Calculated properties

Q: What does DFT-PBE give for L12 La3In?
A: The unit-cell parameter a is 5.077 Å, the D_calc is 6.743 g/cm3 and the mean nearest-neighbour (NN) spacing is 3.590 Å.
In the lab, it shows a = 5.085 Å (diffraction).

Q: What does DFT (LDA) give for InGa2AlAs4 [No. 8]?
A: The unit-cell parameter a is 13.41 Å, the lattice parameter b is 4.047 Å, the lattice constant c is 7.019 Å, the D_calc is 5.142 g/cm3, the mean nearest-neighbour (NN) spacing is 2.448 Å and the conventional unit cell angle β is 100.0 °.

Task: estimate the DFT-r2SCAN result for HfTaNb2C4 [No. 65] (at a pressure of 3 GPa).
Answer: unit-cell parameter a 6.362 Å, lattice parameter b 9.001 Å, lattice constant c 3.177 Å, D_calc 10.83 g/cm3, mean nearest-neighbour (NN) spacing 2.236 Å and distance from niobium to the closest atom in its first coordination shell 2.248 Å

Q: What does DFT-PBE give for GeBiInTe4 [No. 119] (at a pressure of 2 GPa)?
A: The unit-cell parameter a is 6.099 Å, the lattice constant c is 11.87 Å, the D_calc is 6.821 g/cm3 and the mean nearest-neighbour (NN) spacing is 2.925 Å.

Task: estimate the r2SCAN+D3(BJ) result for NbMoSe4 [No. 8] (under uniaxial strain of -1.5% in the [100] direction).
Answer: unit-cell parameter a 12.61 Å, lattice parameter b 3.392 Å, lattice constant c 5.879 Å, D_calc 6.741 g/cm3, mean nearest-neighbour (NN) spacing 2.544 Å and distance from niobium to the closest atom in its first coordination shell 2.565 Å

Q: What does DFT-PBE give for CaNiSi2O6 [No. 15] (under uniaxial strain of -2% in the [001] direction)?
A: The unit-cell parameter a is 9.872 Å, the lattice parameter b is 9.037 Å, the lattice constant c is 5.191 Å, the D_calc is 3.730 g/cm3, the mean nearest-neighbour (NN) spacing is 1.742 Å and the distance from silicon to the closest atom in its first coordination shell is 1.607 Å.
When CaNiSi2O6 (C2/c) is measured, a = 9.734, b = 8.891, c = 5.228 Å (single crystal, single-crystal X-ray diffraction, on the paper's own axes).

Q: What does DFT-PBE give for CuAu-ordered InGaSb2 [No. 115]?
A: The unit-cell parameter a is 4.540 Å, the lattice constant c is 6.443 Å, the D_calc is 5.353 g/cm3 and the mean nearest-neighbour (NN) spacing is 2.754 Å.

Q: What does DFT-PBEsol give for TiCoAl2 [No. 123]?
A: The unit-cell parameter a is 3.770 Å, the lattice constant c is 3.838 Å, the D_calc is 4.894 g/cm3 and the mean nearest-neighbour (NN) spacing is 2.666 Å.

Q: What does r2SCAN+D3(BJ) give for HfPtSe4 [No. 12]?
A: The unit-cell parameter a is 13.48 Å, the lattice parameter b is 3.720 Å, the lattice constant c is 6.202 Å, the D_calc is 8.061 g/cm3, the mean nearest-neighbour (NN) spacing is 2.564 Å and the conventional unit cell angle β is 114.1 °.

Q: What does DFT-PBEsol give for Mg8S7Se [P3m1] (+1% uniaxial strain along [0001])?
A: The unit-cell parameter a is 4.013 Å, the lattice constant c is 26.45 Å, the D_calc is 2.241 g/cm3, the mean nearest-neighbour (NN) spacing is 2.459 Å, the distance from sulfur to the closest atom in its first coordination shell is 2.450 Å and the longest S–X distance (X = first-shell neighbor) is 2.457 Å.

Q: What does DFT-r2SCAN give for a two-dimensional crystal of InGaSSe?
A: The unit-cell parameter a is 3.804 Å, the lattice parameter b is 19.85 Å, the mean nearest-neighbour (NN) spacing is 2.449 Å, the thickness d from the bottommost to the topmost atom is 5.169 Å, the distance from sulfur to the closest atom in its first coordination shell is 2.355 Å and the longest S–X distance (X = first-shell neighbor) is 2.558 Å.

Q: What does DFT-PBEsol give for Sr2HfZrO6 [No. 25]?
A: The unit-cell parameter a is 4.105 Å, the lattice parameter b is 8.216 Å, the lattice constant c is 4.144 Å, the D_calc is 6.427 g/cm3, the mean nearest-neighbour (NN) spacing is 2.166 Å and the distance from oxygen to the closest atom in its first coordination shell is 2.011 Å.

Task: estimate the DFT-PBEsol result for HfSn3O8 [No. 47] (+3% (010) biaxial strain).
Answer: unit-cell parameter a 3.301 Å, lattice parameter b 6.681 Å, lattice constant c 6.994 Å, D_calc 7.134 g/cm3, mean nearest-neighbour (NN) spacing 2.090 Å and distance from tin to the closest atom in its first coordination shell 2.058 Å

Task: estimate the rev-vdW-DF2 result for alpha-SnSe [Pnma] (-0.8% biaxial strain in the (100) plane).
Answer: unit-cell parameter a 11.73 Å, lattice parameter b 4.164 Å, lattice constant c 4.426 Å, D_calc 6.072 g/cm3, mean nearest-neighbour (NN) spacing 2.782 Å and distance from tin to the closest atom in its first coordination shell 2.782 Å
As measured, SnSe (Pnma) has a = 11.497, b = 4.151, c = 4.452 Å (powder XRD, on the paper's own axes). As measured, unstrained SnSe (orthorhombic distorted rock salt, Pnma) has a density of 6.18 g/cm³ (300 K).

Task: estimate the DFT-PBE result for rutile SnO2 [No. 136].
Answer: unit-cell parameter a 4.832 Å, lattice constant c 3.243 Å, D_calc 6.612 g/cm3, mean nearest-neighbour (NN) spacing 2.092 Å, distance from oxygen to the closest atom in its first coordination shell 2.092 Å and longest O–X distance (X = first-shell neighbor) 2.095 Å
Experimentally, it has a = 4.737, c = 3.186 Å (rutile, 298 K) and a density of 7 g/cm³ (cassiterite, synthetic).

Q: What does DFT-PBE give for TiNb2N3 [I4/mmm] (+2% uniaxial strain along [110])?
A: The unit-cell parameter a is 3.118 Å, the lattice constant c is 13.04 Å, the D_calc is 7.224 g/cm3, the mean nearest-neighbour (NN) spacing is 2.144 Å, the distance from nitrogen to the closest atom in its first coordination shell is 2.107 Å and the longest N–X distance (X = first-shell neighbor) is 2.231 Å.

Task: estimate the DFT-PBE result for Pb3Ge13 [No. 156].
Answer: unit-cell parameter a 4.228 Å, lattice constant c 28.19 Å, D_calc 5.958 g/cm3, mean nearest-neighbour (NN) spacing 2.551 Å, distance from germanium to the closest atom in its first coordination shell 2.475 Å and longest Ge–X distance (X = first-shell neighbor) 2.807 Å

Task: estimate the DFT-PBEsol result for beta-Sn3N4 (under uniaxial strain of -2% in the [0001] direction).
Answer: unit-cell parameter a 8.880 Å, lattice constant c 3.366 Å, D_calc 5.954 g/cm3, mean nearest-neighbour (NN) spacing 2.024 Å, distance from tin to the closest atom in its first coordination shell 2.024 Å and longest Sn–X distance (X = first-shell neighbor) 2.060 Å
Experiment gives unstrained Sn3N4 (γ, spinel, Fd-3m) a density of 7.42 g/cm³.

Q: What does DFT-PBE give for Hf3Zr2C5 [No. 12] (under uniaxial strain of +1.6% in the [001] direction)?
A: The unit-cell parameter a is 10.97 Å, the lattice parameter b is 3.295 Å, the lattice constant c is 8.221 Å, the D_calc is 10.04 g/cm3, the mean nearest-neighbour (NN) spacing is 2.335 Å and the distance from carbon to the closest atom in its first coordination shell is 2.332 Å.

Task: estimate the DFT-PBEsol result for Y2Se2Te [I-4m2].
Answer: unit-cell parameter a 4.322 Å, lattice constant c 17.57 Å, D_calc 4.688 g/cm3, mean nearest-neighbour (NN) spacing 2.782 Å, distance from selenium to the closest atom in its first coordination shell 2.683 Å and longest Se–X distance (X = first-shell neighbor) 2.802 Å

Q: What does DFT-PBEsol give for MoW2S9 [No. 65] (at a pressure of 4 GPa)?
A: The unit-cell parameter a is 8.872 Å, the lattice parameter b is 15.35 Å, the lattice constant c is 4.570 Å, the D_calc is 4.013 g/cm3, the mean nearest-neighbour (NN) spacing is 2.291 Å and the distance from tungsten to the closest atom in its first coordination shell is 2.285 Å.

Task: estimate the DFT-PBE result for SrCa2F6 [No. 139] (-2% (001) biaxial strain).
Answer: unit-cell parameter a 3.894 Å, lattice constant c 17.15 Å, D_calc 3.599 g/cm3, mean nearest-neighbour (NN) spacing 2.396 Å, distance from fluorine to the closest atom in its first coordination shell 2.384 Å and longest F–X distance (X = first-shell neighbor) 3.057 Å

Task: estimate the DFT-r2SCAN result for half-Heusler NbFeSb.
Answer: unit-cell parameter a 5.923 Å, D_calc 8.647 g/cm3, mean nearest-neighbour (NN) spacing 2.565 Å, distance from niobium to the closest atom in its first coordination shell 2.565 Å and longest Nb–X distance (X = first-shell neighbor) 2.565 Å
Experiment gives NbFeSb (F-43m) a = 5.95 Å (half-Heusler, ceramic).

Q: What does DFT-PBEsol give for CoNi4Si10 [No. 71] (-2.4% (001) biaxial strain)?
A: The unit-cell parameter a is 3.709 Å, the lattice parameter b is 5.212 Å, the lattice constant c is 19.39 Å, the D_calc is 5.092 g/cm3, the mean nearest-neighbour (NN) spacing is 2.281 Å and the distance from silicon to the closest atom in its first coordination shell is 2.275 Å.

Q: What does DFT-r2SCAN give for Cu2AgSn [No. 225]?
A: The unit-cell parameter a is 6.304 Å, the D_calc is 9.375 g/cm3, the mean nearest-neighbour (NN) spacing is 2.730 Å, the distance from silver to the closest atom in its first coordination shell is 2.730 Å and the longest Ag–X distance (X = first-shell neighbor) is 2.730 Å.

Task: estimate the DFT-PBE result for high-temperature hexagonal CsCuCl3.
Answer: unit-cell parameter a 7.343 Å, lattice constant c 6.038 Å, D_calc 3.567 g/cm3, mean nearest-neighbour (NN) spacing 2.701 Å, distance from chlorine to the closest atom in its first coordination shell 2.457 Å and longest Cl–X distance (X = first-shell neighbor) 2.457 Å
Measurements on CsCuCl3 (P63/mmc) find a = 7.229, c = 6.149 Å (α, single crystal, 470 K, X-ray diffraction).

Task: estimate the DFT-PBEsol result for Ti2TaNbB8 [Pmmm] (+1.5% biaxial strain in the (100) plane).
Answer: unit-cell parameter a 3.040 Å, lattice parameter b 5.376 Å, lattice constant c 6.557 Å, D_calc 7.068 g/cm3, mean nearest-neighbour (NN) spacing 1.980 Å and distance from niobium to the closest atom in its first coordination shell 2.441 Å

Task: estimate the DFT-PBE result for AgTlSe [No. 62].
Answer: unit-cell parameter a 8.484 Å, lattice parameter b 4.692 Å, lattice constant c 7.659 Å, D_calc 8.524 g/cm3 and mean nearest-neighbour (NN) spacing 2.890 Å
In the lab, AgTlSe (Pnma) shows a = 7.476, b = 4.638, c = 8.69 Å (diffraction, on the paper's own axes) and a density of 8.93 g/cm³ (TiNiSi type, X-ray diffraction).

Task: estimate the DFT-PBE result for Ta2NbSi6 [No. 21] (+0.8% (100) biaxial strain).
Answer: unit-cell parameter a 4.794 Å, lattice parameter b 8.402 Å, lattice constant c 6.659 Å, D_calc 7.717 g/cm3, mean nearest-neighbour (NN) spacing 2.603 Å and distance from silicon to the closest atom in its first coordination shell 2.586 Å

Q: What does DFT-PBEsol give for BiScAl2O6 [No. 121] (at a pressure of 8 GPa)?
A: The unit-cell parameter a is 5.122 Å, the lattice constant c is 7.402 Å, the D_calc is 6.908 g/cm3, the mean nearest-neighbour (NN) spacing is 1.948 Å, the distance from aluminum to the closest atom in its first coordination shell is 1.851 Å and the longest Al–X distance (X = first-shell neighbor) is 1.882 Å.

Task: estimate the PBE+U result for CsMn4O8 [No. 87].
Answer: unit-cell parameter a 10.07 Å and lattice constant c 3.065 Å

Task: estimate the DFT-r2SCAN result for TaWO4 [No. 113].
Answer: unit-cell parameter a 4.931 Å, lattice constant c 5.691 Å, D_calc 10.29 g/cm3, mean nearest-neighbour (NN) spacing 1.995 Å, distance from oxygen to the closest atom in its first coordination shell 1.942 Å and longest O–X distance (X = first-shell neighbor) 2.106 Å